DFT results

zinc blende HgTe by vdW-DF2 => compression modulus 26 GPa [experimental value: bulk modulus 42.3 GPa]
211 MAX phase AlTa2C by BEEF-vdW => compression modulus 197 GPa [experimental value: bulk modulus 251 GPa (MAX phase)]
L12 AuCu3 (Pm-3m, cubic) by r2SCAN+rVV10 => compression modulus 171 GPa [experimental value: bulk modulus 152 GPa]
alpha-Co (P63/mmc, hexagonal) by PBE+D3 => compression modulus 234 GPa [experimental value: bulk modulus 186 GPa (hcp)]
TbVO4 (I41/amd) by SCAN => compression modulus 148 GPa [experimental value: bulk modulus 122 GPa (zircon, powder, 300 K, high-pressure synchrotron XRD)]
zinc-blende HgSe (F-43m) by r2SCAN => compression modulus 50 GPa [experimental value: bulk modulus 53.8 GPa]
trigonal NbLiO3 by r2SCAN+D4 => compression modulus 120 GPa [experimental value: bulk modulus 112 GPa]
A7 Sb by r2SCAN0 => compression modulus 34 GPa [experimental value: bulk modulus 38.3 GPa (298 K, isothermal)]
Tl3AsSe3 (R3m, rhombohedral) by LAK => compression modulus 17 GPa
orthorhombic VInO4 by LDA, Reuss's bound, as under hydrostatic pressure => compression modulus 78 GPa [experimental value: bulk modulus 69 GPa (CrVO4-type)]
matlockite-type SrClF by B3LYP => compression modulus 48 GPa [experimental value: bulk modulus 53.7 GPa]
Co2Sr2O5 (Ima2, orthorhombic) by r2SCAN+D3 => compression modulus 112 GPa
pyrite-type MnS2 by RPBE => compression modulus 49 GPa [experimental value: bulk modulus 76 GPa (hauerite, static compression)]
PrAlO3 (R-3c) by PBEsol => compression modulus 199 GPa
CsCl-type CdTm (Pm-3m, cubic) by vdW-DF3-opt2 => compression modulus 67 GPa
delta-Ni2Si by revPBE+D3 => compression modulus 224 GPa [experimental value: bulk modulus 147 GPa (orthorhombic Pbnm, x-ray diffraction)]
bcc Mo by PBE+D3 => compression modulus 279 GPa [experimental value: bulk modulus 267 GPa (isothermal, pressure derivative fixed from ultrasonics, diamond anvil cell XRD)]
perovskite CoKF3 by r2SCAN+U, Reuss's bound at 300 K => compression modulus 77 GPa [experimental value: bulk modulus 77.3 GPa (perovskite, 298 K, adiabatic, ultrasonic pulse)]
NaSi3BO8 (P-1, triclinic) by r2SCAN0 => compression modulus 78 GPa [experimental value: bulk modulus 69 GPa (reedmergnerite, single crystal, high-pressure X-ray diffraction)]
La2Zr2O7 (Fd-3m) by PET-OMat, Reuss's bound at 300 K, on a structure that the potential relaxed and DFT didn't => compression modulus 147 GPa [experimental value: bulk modulus 168 GPa (powder, synchrotron XRD in a diamond anvil cell)]
Ni31Si12 (P321) by RPBE => compression modulus 185 GPa
NaNO2 (Imm2) by r2SCAN => compression modulus 31 GPa [experimental value: bulk modulus 21.9 GPa (single crystal, diamond-anvil single-crystal XRD)]
orthorhombic W3Al2O12 by RPBE => compression modulus 69 GPa
Al2Ca3Si3O12 garnet by MS2 => compression modulus 169 GPa [experimental value: bulk modulus 167.8 GPa (grossular garnet, 300 K, adiabatic)]